With GGA-PBEsol, we obtain for ScCuS2 (P3m1) an elastic stiffness c33 of 164.9 GPa, an elastic stiffness c44 of 31.63 GPa, a Poisson's ratio from the Hill-averaged bulk and shear moduli of 0.316, a longitudinal sound velocity vl (polycrystalline) of 6.081 km s⁻¹, a transverse elastic wave velocity in the polycrystal of 3.155 km s⁻¹ and an elastic Debye temperature θD of 404.4 K.
With GGA-PBEsol, we obtain for rutile GeO2 (P42/mnm) (+3% biaxial strain in the (001) plane) an elastic stiffness c33 of 545.8 GPa, an elastic stiffness c44 of 122.6 GPa, a strain energy per atom of 16.29 meV atom⁻¹, an average of the two in-plane principal stresses (tension taken as positive) of 8.823 GPa, a Poisson's ratio from the Hill-averaged bulk and shear moduli of 0.216 and a longitudinal sound velocity vl (polycrystalline) of 7.429 km s⁻¹. In experiments on unstrained GeO2 (P42/mnm), the C33 is 599.4 GPa (single crystal, ultrasonics). In experiments on unstrained GeO2 (rutile structure, P42/mnm), the C44 is 161.5 GPa (298 K). In experiments on unstrained GeO2 (rutile, P42/mnm), the Poisson's ratio is 0.256 (293 K, Hill average of single-crystal elastic constants, ultrasonic pulse) and the longitudinal speed of sound is 8.56 km/s (298 K).
With GGA-PBEsol, we obtain for tetragonal titanium hydride an elastic stiffness c33 of 169.6 GPa, an elastic stiffness c44 of 21.29 GPa, a Poisson's ratio from the Hill-averaged bulk and shear moduli of 0.419, a longitudinal sound velocity vl (polycrystalline) of 6.829 km s⁻¹, a transverse elastic wave velocity in the polycrystal of 2.552 km s⁻¹ and an elastic Debye temperature θD of 451.7 K.
Calculations on khatyrkite (Al2Cu) (under an applied pressure of 6 GPa) with GGA-PBEsol yield an elastic stiffness c33 of 233.7 GPa, an elastic stiffness c44 of 35.35 GPa, a Poisson's ratio from the Hill-averaged bulk and shear moduli of 0.333, a longitudinal sound velocity vl (polycrystalline) of 6.540 km s⁻¹, a transverse elastic wave velocity in the polycrystal of 3.270 km s⁻¹ and an elastic Debye temperature θD of 455.6 K. In experiments on Al2Cu (I4/mcm) at ambient pressure, the Poisson's ratio is 0.34 (4.2 K, ultrasonic pulse-echo) and the Debye temperature is 402 K (single crystal, from elastic constants, pulse-echo-overlap elastic constants at 4.2 K).
Calculations on TiMoC (I41md) with r2SCAN meta-GGA yield an elastic stiffness c33 of 276.3 GPa, an elastic stiffness c44 of 97.11 GPa, an isotropically averaged Drude plasma energy of 2.942 eV, an ab-plane unscreened plasma frequency of 3.156 eV, an ωp ∥ c of 2.458 eV and a product of resistivity and electron mean free path, averaged over directions of 14.54 10⁻¹⁶ Ω m².
With GGA-PBEsol, we obtain for GaN (gallium nitride) (-2% biaxial strain parallel to (0001)) an elastic stiffness c33 of 427.1 GPa, an elastic stiffness c44 of 87.36 GPa, a strain energy per atom of 13.90 meV atom⁻¹, a Poisson's ratio from the Hill-averaged bulk and shear moduli of 0.285, a longitudinal sound velocity vl (polycrystalline) of 7.547 km s⁻¹ and a transverse elastic wave velocity in the polycrystal of 4.137 km s⁻¹. Experiment gives unstrained GaN (P63mc) a C44 of 105 GPa (single crystal, 300 K), a Poisson's ratio of 0.18 (single crystal, 298 K), a longitudinal speed of sound of 7.799 km/s (single crystal, average of measured single-crystal elastic constants) and a transverse speed of sound of 4.444 km/s (single crystal, average of measured single-crystal elastic constants). Experiment gives unstrained GaN (wurtzite, P63mc) a C33 of 398 GPa.
With GGA-PBEsol, we obtain for Ta2WCN2 (P3m1, No. 156) an elastic stiffness c33 of 874.6 GPa, an elastic stiffness c44 of 264.3 GPa, an isotropically averaged Drude plasma energy of 1.596 eV, an ab-plane unscreened plasma frequency of 1.789 eV, an ωp ∥ c of 1.115 eV and a product of resistivity and electron mean free path, averaged over directions of 64.35 10⁻¹⁶ Ω m².
Calculations on AlBP2 (P3m1, No. 156) with GGA-PBEsol yield an elastic stiffness c33 of 303.3 GPa, an elastic stiffness c44 of 54.85 GPa, a Poisson's ratio from the Hill-averaged bulk and shear moduli of 0.228, a Vickers hardness (empirical model) of 10.88 GPa, a longitudinal sound velocity vl (polycrystalline) of 8.820 km s⁻¹ and a transverse elastic wave velocity in the polycrystal of 5.235 km s⁻¹.
Calculations on MgSiO3 (magnesium metasilicate) (R-3c, No. 167) with GGA-PBEsol yield an elastic stiffness c33 of 149.4 GPa, an elastic stiffness c44 of 45.36 GPa, a Poisson's ratio from the Hill-averaged bulk and shear moduli of 0.268, a longitudinal sound velocity vl (polycrystalline) of 7.654 km s⁻¹, a transverse elastic wave velocity in the polycrystal of 4.306 km s⁻¹ and an elastic Debye temperature θD of 652.7 K. When MgSiO3 (enstatite, Pbca) is measured, the Debye temperature is 731 K (298 K, from elastic constants, from room-temperature elastic moduli). When MgSiO3 (orthorhombic) is measured, the Poisson's ratio is 0.216 (single crystal, 298 K, Hill average from single-crystal elastic constants, Brillouin scattering). When MgSiO3 (perovskite, Pnma) is measured, the longitudinal speed of sound is 10.94 km/s (298 K) and the transverse speed of sound is 6.49 km/s (298 K, ultrasonic).
Calculations on chalcopyrite copper gallium sulfide with GGA-PBEsol yield an elastic stiffness c33 of 119.4 GPa, an elastic stiffness c44 of 52.41 GPa, a Poisson's ratio from the Hill-averaged bulk and shear moduli of 0.310, a longitudinal sound velocity vl (polycrystalline) of 5.550 km s⁻¹, a transverse elastic wave velocity in the polycrystal of 2.912 km s⁻¹ and an elastic Debye temperature θD of 368.0 K. In the lab, CuGaS2 (I-42d) shows a Debye temperature of 356 K (limit T to 0 K).